Calculated properties

| compound | space group | experimental value | method | average volume per atom [Å^3/atom] |
|---|---|---|---|---|
| monoclinic Tl2CeAcS4 | P2/m | - | r²SCAN+rVV10 | 30 |
| monoclinic Zn2NpO2(PO4)2 | C2/m | - | DFT (r2SCAN) | 13 |
| Ag2Rh2TiS6 | C2/m | - | DFT (r2SCAN) | 19 |
| triclinic SnV2(P2O7)2 | P1 | - | r²SCAN+U | 12 |
| TlLaZnTe3 | Cmcm | - | r²SCAN+rVV10 | 34 |
| K5(PO4)F2 | Amm2 | - | DFT (r2SCAN) | 18 |
| monoclinic SrCuScS3 | C2/m | - | DFT (r2SCAN) | 20 |
| tetragonal Rb2PbCuF6 | I4/m | - | r²SCAN+U | 17 |
| monoclinic HfOSCl6 | P2_1/c | - | r²SCAN+rVV10 | 25 |
| Sc4Co2RuSn | R-3m | - | DFT (r2SCAN) | 18 |
| Cs5AgO2Te | P4/mmm | - | r²SCAN+rVV10 | 38 |
| orthorhombic Na2Fe(HPO3)2 | Pnma | volume = 11.67 Å³/atom (diffraction) | r²SCAN+U | 12 |
| orthorhombic Zr6NbIr5 | Cmmm | - | DFT (r2SCAN) | 18 |
| BaZn(SO4)2 | P-3 | - | DFT (r2SCAN) | 13 |
| Ba3Cr2WO9 | P63/mmc | - | r²SCAN+U | 13 |
| LaNi3 | R-3m | volume = 15.56 Å³/atom (diffraction) | DFT (r2SCAN) | 15 |
| monoclinic Sm(OH)2Br | P2_1/m | - | r²SCAN+rVV10 | 13 |
| orthorhombic RbAg2ZnF5 | Immm | - | DFT (r2SCAN) | 15 |
| Sc2Zr2Zn | I4/mmm | - | DFT (r2SCAN) | 22 |
| hexagonal Hf3Zr3AuSb2 | P-62m | - | DFT (r2SCAN) | 22 |
| trigonal Rb3Ca2PbF9 | P-3m1 | - | DFT (r2SCAN) | 19 |
| TiPt5Ga | P4/mmm | - | DFT (r2SCAN) | 16 |
| orthorhombic BaGa2AlGe | Imm2 | - | DFT (r2SCAN) | 23 |
| rhombohedral Co2FeRhSe6 | R3 | - | DFT (r2SCAN) | 17 |